C7H6CuIN4 (P-1): calculated and measured properties

Volume: calculated: r²SCAN+rVV10 11.5 Å³/atom | experiment: 12.39 Å³/atom (293 K, diffraction)